{"compound": "Li₃Cu₂SbO₆", "space_group": "C2/m, No. 12", "method": "r2SCAN", "energy of formation [eV per atom]": -1.6}
{"compound": "LiSbSe₂", "space_group": "P3̄m1, No. 164", "method": "r2SCAN+D4", "energy of formation [eV per atom]": -0.7}
{"compound": "CaLaSi₂H₂", "space_group": "Amm2, No. 38", "method": "r2SCAN", "energy of formation [eV per atom]": -0.7}
{"compound": "SrCaAs₂", "space_group": "P6̄2m, No. 189", "method": "r2SCAN+rVV10", "energy of formation [eV per atom]": -1.3}
{"compound": "BiSBr", "space_group": "Pnma", "experiment": "formation enthalpy -168.2 kJ/mol (powder, 298 K, decomposition pressure measurements)", "method": "rev-vdW-DF2", "energy of formation [eV per atom]": -0.6}
{"compound": "BaSrNH", "space_group": "R3̄m, No. 166", "method": "r2SCAN+rVV10", "energy of formation [eV per atom]": -0.8}
{"compound": "Cs₂NbOF₅", "space_group": "I4mm, No. 107", "method": "r2SCAN", "energy of formation [eV per atom]": -3.3}
{"compound": "TlCrGeS₄", "space_group": "P2/m, No. 10", "method": "r2SCAN", "energy of formation [eV per atom]": -0.6}
{"compound": "Ba₂BiPtO₆", "space_group": "Fm3̄m, No. 225", "method": "r2SCAN", "energy of formation [eV per atom]": -1.8}
{"compound": "HoCuS₂", "space_group": "Pnma, No. 62", "method": "r2SCAN+rVV10", "energy of formation [eV per atom]": -1.6}
{"compound": "Ruddlesden-Popper Sr₂SnO₄", "space_group": "I4/mmm, No. 139", "method": "B3LYP", "energy of formation [eV per atom]": -2.5}
{"compound": "CsAgP₂O₆", "space_group": "C2, No. 5", "method": "r2SCAN", "energy of formation [eV per atom]": -2.1}